Calculated properties

r2SCAN+D3(BJ) run on F2O (Pnma), at 2 GPa (remark: doubtful) finished: electron effective mass = 1.76 m₀
r2SCAN+D3(BJ) run on C10H6Se2 (P-1), at 1.5 GPa finished: volume per atom = 10.6 Å³/atom; vs experiment: C10H6Se2 (P-1) at ambient pressure: volume = 12.25 Å³/atom (298 K, diffraction)
r2SCAN run on As2GePb (I-42d), at 3 GPa finished: volume per atom = 24.7 Å³/atom
PBEsol run on CoNiSi2 (Pmn21), +1.8% shear strain between [010] and [001] finished: electronic DOS in a window of about ±0.4 eV centered on the Fermi energy = 0.421 states/eV per atom, E_strain = 1.751 meV atom⁻¹, shearing stress = 2.689 GPa